DFT results

## 4H-tin disulfide, nanosheet, N = 3 layers
HSEsol results
computed minimum direct energy gap: 2.330 eV
lab value: bulk SnS2 (CdI2 type, P-3m1): smallest direct gap = 2.88 eV (single crystal, forbidden direct transitions, optical absorption)

## ordered PbS0.5Se0.5 [R-3m]
DFT-r2SCAN results
computed minimum direct energy gap: 0.561 eV
lab value: PbS0.5Se0.5 (alloy, Fm-3m): band gap = 0.33 eV (300 K)